Computed values

Task: estimate the r²SCAN result for BeBr2 (beryllium bromide) (space group No. 72).
Answer: lattice constant a 5.768 Å, lattice constant b 10.746 Å and lattice constant c 5.559 Å
Measurements on it find a = 5.569, b = 10.405, c = 5.543 Å (diffraction, on the paper's own axes).